Task: estimate the SCAN+rVV10 result for SeTa₂ in P4/nmm (+1% biaxial strain parallel to (001)).
Answer: density of states within about 0.2 eV of the Fermi energy 0.566 states/eV per atom, strain energy E_s 3.745 meV per atom and mean biaxial stress (tension positive) 3.402 GPa

Task: estimate the r2SCAN meta-GGA result for MoSiY in P4/nmm.
Answer: crystallographic density D_x 6.058 g/cm³, nearest-neighbor distance averaged over all atoms 2.722 angstrom, cell length a 3.899 angstrom, c 7.680 angstrom and average distance from the Si site to its 9 nearest neighbors 2.820 angstrom

Task: estimate the PET-OMat-S (machine-learned potential) result for AlCo₆P₄ in P6̄m2.
Answer: softest optical mode frequency at q = 0 (negative if unstable) 130.9 cm⁻¹

Q: What does PET-OMat-S (machine-learned potential) give for W₂Zr₃ in I4/mmm?
A: The polycrystalline shear modulus in the Voigt-Reuss-Hill approximation is 18.52 GPa, the polycrystalline Young's modulus (Hill) is 52.67 GPa, the second-order elastic constant C11 is 160.6 GPa, the second-order elastic constant C12 is 97.35 GPa, the second-order elastic constant C13 is 88.30 GPa and the second-order elastic constant C33 is 144.2 GPa.

Task: estimate the PET-OMat-S+D3(BJ) (machine-learned potential) result for Sr2SSe in R-3m.
Answer: atomic volume 28.4 Å³/atom

Q: What does HSEsol+SOC give for Ga₂LaSi₂ in P3̄m1?
A: The density of states within about 0.2 eV of the Fermi energy is 0.301 states/eV per atom.

Q: What does MS1 give for CHf₂N₅Ti₄ in P3m1?
A: The density of states within about 0.4 eV of the Fermi energy is 0.345 states/eV per atom.

Task: estimate the r2SCAN meta-GGA result for Po₂Rb₃SeTaTe in Cm.
Answer: E_f -0.95 eV atom⁻¹

Q: What does rev-vdW-DF2 give for AgGaLaNi in R3m (remark: doubtful: it includes the strain energy of another functional's geometry)?
A: The E_f is -0.38 eV atom⁻¹.

Task: estimate the PET-MAD-S 1.6 (machine-learned potential) result for CdMgSe₅Zn₃ in R3m.
Answer: atomic volume 24.6 Å³/atom

Task: estimate the TPSS result for VPt2Se4Te2 in C2/m (remark: doubtful: it includes the strain energy of another functional's geometry).
Answer: E_f -0.34 eV atom⁻¹

Q: What does PET-MAD-S 1.6 (machine-learned potential) give for AgF₆Fr₂Ga in Fm3̄m (+0.75% biaxial strain parallel to (111))?
A: The softest optical mode frequency at q = 0 (negative if unstable) is 62.92 cm⁻¹.

Task: estimate the WC result for BaSbSr in P4/nmm.
Answer: E_f -0.91 eV atom⁻¹

Task: estimate the DFT (PBEsol) result for GeNaSb in P6₃mc.
Answer: polycrystalline shear modulus in the Voigt-Reuss-Hill approximation 17.19 GPa, polycrystalline Young's modulus (Hill) 43.24 GPa, second-order elastic constant C11 68.42 GPa, second-order elastic constant C12 18.53 GPa, second-order elastic constant C13 17.29 GPa and second-order elastic constant C33 36.34 GPa

Task: estimate the r2SCAN-L result for C₄HfMo₃ in Cmmm.
Answer: E_f -0.23 eV atom⁻¹

Q: What does HSE06 hybrid DFT give for Au₂BaCaP₂ in P3̄m1?
A: The softest optical mode frequency at q = 0 (negative if unstable) is 57.15 cm⁻¹.

Q: What does DFT-LDA give for Ca4BiSe2I in I4/mmm?
A: The theoretical bandgap energy is 0.84 eV.

Q: What does HSE06 hybrid DFT give for HfN₄Nb₂Ta in P4mm?
A: The theoretical bandgap energy is 0.00 eV.

Task: estimate the vdW-DF3-opt1 result for CoSc₄ in P1̄.
Answer: density of states within about 0.4 eV of the Fermi energy 1.170 states/eV per atom

Q: What does HISS give for S₃SiTl in P3̄1m (+1.5% biaxial strain parallel to (0001), zero out-of-plane strain)?
A: The theoretical minimum direct band gap is 1.745 eV.

Q: What does HSE06 hybrid DFT give for CdSSeZn in R3m (-4.5% strain applied along the [0001] axis)?
A: The theoretical minimum direct band gap is 1.825 eV.
When Cd0.5Zn0.5S0.5Se0.5 (wurtzite, P63mc) is measured, the band gap is 2.45 eV (film, 300 K, optical transmission).

Q: What does PET-OMAD-S (machine-learned potential) give for Mg2In3GaO8 in R-3m?
A: The atomic volume is 12.2 Å³/atom.

Q: What does CHGNet 0.3.0 (machine-learned potential) give for W2AuPd3 in Pmm2 (+2.4% uniaxial strain along [001], other dimensions held)?
A: The softest optical mode frequency at q = 0 (negative if unstable) is 32.99 cm⁻¹.

Task: estimate the PBEsol+DMFT result for hexagonal vanadium disilicide.
Answer: maximum dynamically screened moment of a d shell in the paramagnetic state 0.227 μB, max. d-shell μ_inst 1.831 μB and quasiparticle mass renormalisation 1.216

Q: What does r2SCAN meta-GGA give for kesterite copper cadmium germanium selenide?
A: The cell length a is 5.692 angstrom, the c is 11.44 angstrom, the crystallographic density D_x is 5.625 g/cm³, the nearest-neighbor distance averaged over all atoms is 2.437 angstrom and the mean bond length at the Se site for 4-fold coordination is 2.473 angstrom.
Experiment gives Cu2CdGeSe4 (stannite, I-42m) a density of 5.707 g/cm³ (300 K, X-ray).

Task: estimate the r2SCAN+D3(BJ)-ATM result for In2AlAs3 in P63mc.
Answer: atomic volume 26.2 Å³/atom

Task: estimate the CAM-B3LYP result for Li₂MgN₂Zn in R3m.
Answer: theoretical minimum direct band gap 5.780 eV

Task: estimate the DFT-LDA result for Ru₃W in Pm3̄m (remark: doubtful: it includes the strain energy of another functional's geometry).
Answer: energy difference ΔE with respect to the P63/mmc phase 45.50 meV per atom

Task: estimate the DFT (PBEsol) result for GeNiPtSi in Pmm2.
Answer: atomic volume 13.7 Å³/atom

Task: estimate the DFT-LDA result for MnAs2 in Pnnm.
Answer: density of states within about 0.2 eV of the Fermi energy 0.424 states/eV per atom, spin polarization ratio near the Fermi energy -86.52 % and largest local magnetic moment (spin contribution) 1.004 μB

Q: What does HSEsol give for Ru₃Ta₄W in I4/mmm?
A: The density of states within about 0.2 eV of the Fermi energy is 0.560 states/eV per atom.

Task: estimate the rMS-RPBEl result for AlNi₂ in Cmc2₁.
Answer: E_f -0.33 eV atom⁻¹